Crystal & Symmetry & System & Method & Remark & Result & measured \\
\hline
tetragonal NaLiAl$_2$Te$_4$ & No. 121 & - & r2SCAN+rVV10 & - & convex hull distance ΔE$_{hull}$ 59 meV/atom; atomisation energy per atom 3.29 eV/atom; mass per unit volume 3.91 g/cm3; formation energy with SOC -0.752 eV/atom & - \\
wurtzite cadmium selenide & No. 186 & substitutional As impurity at the Se site ($\mathrm{As_{Se}}$) & r2SCAN+rVV10 with HSE06 band edges & - & charge-state transition level (0/1−) referenced to the VBM 0.64 eV; charge-state transition level (0/1−) under the CBM 0.95 eV & CdSe (P63mc): defect level above the valence band 750 meV (for As, acceptor) \\
chalcopyrite zinc silicon nitride (110) & - & N-terminated, with ZnSi beneath, from the bulk band edges & DFT-HSE06 & - & E$_{vac}$ − E$_{CBM}$ 2.5 eV & - \\
tetragonal Sr$_2$Ca$_2$As$_2$O (116) & No. 139 & terminated by half a plane of Sr$_2$O, with As beneath & r2SCAN+rVV10 & - & surface formation energy 1.1 J m⁻² & - \\
orthorhombic SrCaMgSbAs & No. 36 & - & r2SCAN+rVV10 with HSE06 band edges & - & p-type pinning energy E$_{pin}$(p) − E$_{VBM}$ 0.16 eV; depth of the n-type pinning level below E$_C$ -0.28 eV & - \\
monoclinic Ba$_2$Bi$_2$O$_5$ (011) & No. 14 & Bi-terminated, with O beneath, from the bulk band edges & DFT-HSE06 & - & IP 4.5 eV & - \\
SbSeI & P21/m & - & r2SCAN+rVV10 & - & ionization potential (IP) of the isolated layer 5.90 eV; monolayer electron affinity χ 4.28 eV; geometric thickness of one layer (without vdW radii) 4.27 angstrom; interlayer distance in the bulk crystal 6.82 angstrom; d$_{min}$ (interlayer, atom to atom) 3.92 angstrom & - \\
KNaS & Pnma & Sr on K's site & r2SCAN with HSE06 band edges & further charges may be stable & charge-state transition level (1+/0) referenced to the VBM 3.54 eV; charge-state transition level (1+/0) under the CBM 0.07 eV & - \\
Cd2Zn2TeSe3 & C2 & (101) surface, ending in ZnSe over Cd2TeSe & r2SCAN+rVV10 & - & computed energy gap at the surface 1.27 eV & - \\
orthorhombic InAsSe$_3$ & No. 36 & substitutional Sn impurity at the As site ($\mathrm{Sn_{As}}$) & r2SCAN+rVV10 with HSE06 band edges & further charges may be stable & charge-state transition level (1+/1−) referenced to the VBM 0.67 eV; charge-state transition level (1+/1−) under the CBM 0.55 eV & - \\
SnO$_{1.881}$S$_{0.119}$ & No. 136 & random-alloy phase & DFT-HSE06 & - & computed band gap in the presence of spin-orbit coupling 1.70 eV & - \\
Sr3WO6 & R-3 & Nb on W's site, site 3b at 0 0 0.5 & r2SCAN with HSE06 band edges & - & charge-state transition level (1+/0) referenced to the VBM 0.94 eV; charge-state transition level (1+/0) under the CBM 3.79 eV; charge-state transition level (0/1−) referenced to the VBM 1.10 eV; charge-state transition level (0/1−) under the CBM 3.63 eV & - \\
tetragonal Ca$_2$GeSiN$_4$ & No. 82 & N-site vacancy ($\mathrm{V_{N}}$) & DD-RSH-CAM & - & charge-state transition level (3+/2+) referenced to the VBM 1.38 eV; charge-state transition level (3+/2+) under the CBM 4.17 eV; charge-state transition level (2+/1+) referenced to the VBM 1.50 eV; charge-state transition level (2+/1+) under the CBM 4.06 eV; charge-state transition level (1+/0) referenced to the VBM 3.62 eV; charge-state transition level (1+/0) under the CBM 1.94 eV & - \\
tetragonal AlV$_2$O$_4$ & No. 141 & - & DFT-r2SCAN & - & V/N 10 Å3/atom & AlV2O4 (Fd-3m): volume 9.82 Å³/atom (diffraction) \\
CdTe (cadmium telluride) & - & Te-on-Cd antisite ($\mathrm{Te_{Cd}}$) & DD-RSH-CAM & further charges may be stable & charge-state transition level (2+/1+) referenced to the VBM 0.40 eV; charge-state transition level (2+/1+) under the CBM 1.57 eV; charge-state transition level (1+/0) referenced to the VBM 0.68 eV; charge-state transition level (1+/0) under the CBM 1.29 eV; charge-state transition level (0/2−) referenced to the VBM 1.62 eV; charge-state transition level (0/2−) under the CBM 0.35 eV & - \\
C-type yttrium oxide & - & substitutional Ca impurity at the Y site neighboring a substitutional Ca impurity at the Y site ($\mathrm{Ca_{Y}}$–$\mathrm{Ca_{Y}}$) & PBE0 & - & metastable charge-state transition level (0/1−) referenced to the VBM 1.53 eV; metastable charge-state transition level (1−/2−) referenced to the VBM 1.48 eV & - \\
Mg2Ni3Ga & R-3m & (01-12) surface, ending in half a plane of NiGa over Mg & DFT-r2SCAN & - & E$_{vac}$ − E$_F$ 4.1 eV & - \\
HfRhCuSn & F-43m & (111) surface, ending in half a plane of Sn over Rh and, on the other side, ending in half a plane of Sn over Cu & DFT-r2SCAN & - & mean specific surface energy 1.59 J m⁻²; tensile surface stress averaged over both faces and all in-plane directions 2.3 N/m & - \\
In2MoO4(TeO3)2 & P21/c & interstitial O & r2SCAN+rVV10 with HSE06 band edges & - & ZPL energy for electron capture by the -1 charge state 2.00 eV; lattice reorganization energy λ (e⁻ capture, initial q = -1) 1.69 eV; ⟨ħω⟩ (e⁻ capture, initial q = -1) 56 meV; lower limit of the Huang-Rhys parameter for electron capture at q = -1 30.3; classical nonradiative multiphonon (NMP) barrier for electron capture in charge state -1 0.01 eV & - \\
orthorhombic BaTi$_2$O$_5$ (barium dititanate) & No. 62 & (100) facet, Ba-terminated, with O and O beneath, from the bulk band edges & DFT-HSE06 & - & E$_{vac}$ − E$_{CBM}$ 1.1 eV & - \\
tetragonal NbPd$_3$Zn$_2$ (103) & No. 123 & NbPd$_3$Zn$_2$-terminated, with NbPd$_3$Zn$_2$ beneath & DFT-r2SCAN & - & directionally averaged tensile surface stress 2.3 N/m & - \\
orthorhombic BaZrF$_6$ (barium hexafluorozirconate) & No. 67 & substitutional K impurity at the Ba site ($\mathrm{K_{Ba}}$) & r2SCAN with HSE06 band edges & further charges may be stable & number of unpaired electrons per defect of charge 0 1; number of unpaired electrons per defect of charge -1 0.00 & - \\
rock-salt BaS & Fm-3m & K on Ba's site & r2SCAN+rVV10 with HSE06 band edges & further charges may be stable & number of unpaired electrons per defect of charge 0 1; number of unpaired electrons per defect of charge -1 0.00 & - \\
triclinic GeTeSe & No. 1 & - & r2SCAN+rVV10 & - & V/N 30 Å3/atom & - \\
cubic Cs$_2$SnI$_6$ (cesium tin(IV) iodide) & No. 225 & (111) facet, CsI$_3$-terminated, with Sn beneath, from the bulk band edges & r2SCAN+rVV10 & - & IP 5.8 eV & Cs2SnI6 (Fm-3m): ionisation energy 5.94 eV (powder, 300 K, UPS) \\
orthorhombic GaIrS (011) & No. 31 & terminated by half a plane of S, with Ga and Ir beneath, from the bulk band edges & DFT-HSE06 & - & IP 6.0 eV & - \\
zinc silicate-II & - & substitutional N impurity at the O site ($\mathrm{N_{O}}$), in the growth that favours it most & r2SCAN with HSE06 band edges & - & formation energy (charge 0, Fermi level at VBM) 2.17 eV; formation energy (charge -1, Fermi level at VBM) 5.23 eV & - \\
ScS0.5As0.5 & Fm-3m & random alloy & DFT-r2SCAN & - & average Sc–S bond length 2.67 angstrom; average Sc–As bond length 2.68 angstrom & - \\
Ge$_{0.381}$Ti$_{0.619}$O$_2$ & No. 136 & random-alloy phase & DFT-HSE06 & - & computed VBM–CBM gap 3.3 eV & - \\
orthorhombic BaNb$_2$O$_6$ (barium metaniobate) & No. 51 & (001) facet, terminated by 2 O, with Nb$_2$O$_2$ beneath & DFT-r2SCAN & - & occupied surface-state energy relative to the VBM 0.55 eV; directionally averaged tensile surface stress 2.8 N/m & - \\
tetragonal RuGa$_3$ (111) & No. 136 & Ga-terminated, with 2 Ga beneath, from the bulk band edges & DFT-HSE06 & - & IP 4.7 eV & - \\
AlP$_{0.246}$As$_{0.754}$ & No. 216 & random-alloy phase & DFT-HSE06 & - & computed band gap in the presence of spin-orbit coupling 2.02 eV; smallest vertical energy gap at the Brillouin-zone points calculated 3.16 eV; computed bandgap bowing coefficient b 0.21 eV & - \\